Simulation summary

(010) ZrTiNbN3 surface (Imm2), 8.8 Å thick film by GGA-PBEsol => mean distance to the nearest neighbour 2.121 Å, distance between the film's outermost nuclei 6.761 Å, shortest distance between two atoms 2.062 Å
orthorhombic GeSe by HSE06@PBE => theoretical band gap 1.2 eV; vs lab value: band gap = 1.1 eV (orthorhombic distorted rocksalt)
ordered Mg0.4Zn0.6O (Cm), Fe-for-Zn substitution (FeZn) (site 2 of 3), 1/9 substitution by GGA-PBE => substitution energy 1.4 eV
Ta2O5 (Cmmm), (010) surface, 19.4 Å film by GGA-PBE => electron affinity 4.6 eV; vs lab value: Ta2O5 (phase not stated): electron affinity = 3.3 eV
(010) ordered Ge0.5Si0.5O2 surface (Cmmm), 12.2 Å thick film by LDA => theoretical smallest direct gap 2.221 eV
As2S3 (P-1) by PBE+D3(BJ) => lattice constant a 5.820 Å, lattice constant b 8.501 Å, lattice constant c 9.935 Å, density 3.459 g/cm³, mean distance to the nearest neighbour 2.288 Å, mean spacing of the layers 4.774 Å; vs lab value: a = 5.758, b = 8.717, c = 10.268 Å (single crystal, single-crystal X-ray diffraction, on the paper's own axes); As2S3 (phase not stated): density = 3.43 g/cm³ (300 K)
(110) cubic GaN surface, 8.0 Å thick film by HSE06@PBE => ionization energy 6.6 eV; vs lab value: GaN (P63mc): ionisation energy = 7.5 eV (p-type; sum of electron affinity and band gap)
HfSSe (P3m1), neutral S interstitial, 27-atom cell by PBE+D3(BJ) => largest shift of a host atom 1.054 Å